First-principles data

DFT (PBEsol) predicts that TiMo2CN2 (#156) has a mean atomic volume of 9.9 Å³/atom. r2SCAN meta-GGA predicts that ordered Sc2Se0.5S2.5 (#6) has a mean atomic volume of 22.5 Å³/atom. DFT (PBEsol) gives BaCaBiF (P4/nmm) a mean atomic volume of 29.5 Å³/atom. Stillinger-Weber (force field) gives Zn2Cd4SeTe5 (P3m1) (-3% biaxial strain in the (0001) plane) a mean atomic volume of 29.8 Å³/atom. r2SCAN meta-GGA predicts that CaWO4 (#141) has a mean atomic volume of 15.2 Å³/atom. As measured, CaWO4 (I41/a) has a volume of 13.02 Å³/atom (298 K, diffraction). MACE-MPA-0 (machine-learned potential) predicts that AlSnSeS (Ima2) has a mean atomic volume of 25.2 Å³/atom. vdW-DF-C09 gives AlB3N4 (#8) a mean atomic volume of 8.5 Å³/atom. r2SCAN meta-GGA gives ordered AlP0.4As0.6 (#119) (at 1.5 GPa) a mean atomic volume of 21.5 Å³/atom. r2SCAN meta-GGA gives Ag3AlGa2O6 (C2/m) a mean atomic volume of 11.6 Å³/atom. HISS gives ordered AgScS0.5Se1.5 (#5) a mean atomic volume of 26.9 Å³/atom. mBEEF gives CdPbGeO4 (Pmc21) (remark: doubtful: the cell isn't fully relaxed) a mean atomic volume of 14.4 Å³/atom. Tersoff (force field) predicts that Si3C (#44) (-4.5% biaxial strain in the (001) plane) has a mean atomic volume of 13.6 Å³/atom. vdW-DF-cx gives ordered Na0.5Li1.5BF5 (#12) a mean atomic volume of 11.1 Å³/atom. DFT (PBEsol) gives Rh5Pt (#123) a mean atomic volume of 13.8 Å³/atom. DFT-LDA predicts that SnReS4 (#160) has a mean atomic volume of 18.8 Å³/atom. DFT (PBEsol) gives RuNiIr (I4mm) a mean atomic volume of 12.7 Å³/atom.